Formula  Symmetry  Functional  Result  experiment
RbIO3  R3m  r2SCAN+rVV10  calculated bandgap energy 3.05 eV  band gap = 4.0 eV (powder)
Ba$_2$GeSe$_4$  P2$_1$/m  r2SCAN+rVV10  E$_{form}$ -1.60 eV per atom  -